DFT results

DFT-r2SCAN predicts that BaPb₆Sn₂ (No. 123) has an enthalpy of formation of -0.21 eV/atom.
r2SCAN+rVV10 predicts that hexagonal InGaO₃ has an enthalpy of formation of -2.02 eV/atom.
DFT-HSE06 gives Zn₂Al₂S₅ (No. 4) an enthalpy of formation of -1.11 eV/atom.
DFT-r2SCAN gives La₂FeRhSi₂ (No. 115) an enthalpy of formation of -0.72 eV/atom.
DFT-r2SCAN gives CuMg₂InS₄ (No. 31) an enthalpy of formation of -1.14 eV/atom.
DFT-r2SCAN predicts that Er2Be2GeO7 (P-421m) has an enthalpy of formation of -3.16 eV/atom.
DFT-r2SCAN gives Zn₂TiO₄ (No. 74) an enthalpy of formation of -2.34 eV/atom. When Zn2TiO4 (alloy, Fd-3m) is measured, the formation enthalpy is -1652 kJ/mol, or -2.446 eV/atom (298.15 K, critical compilation of thermochemical measurements).
r2SCANh gives SrCa₃Hf₄O₁₂ (No. 6) an enthalpy of formation of -3.66 eV/atom.
DFT-r2SCAN predicts that WAlB MAB phase has an enthalpy of formation of -0.33 eV/atom.
r2SCAN+rVV10 predicts that CuIn₃Se₅ (No. 1) has an enthalpy of formation of -0.61 eV/atom.
DFT-r2SCAN predicts that Ni₃Zn₅ (No. 65) has an enthalpy of formation of -0.20 eV/atom.
DFT-r2SCAN predicts that hexagonal La₂O₂S has an enthalpy of formation of -3.47 eV/atom. As measured, it has a formation enthalpy of -1724 kJ/mol (powder, average of compiled experimental values).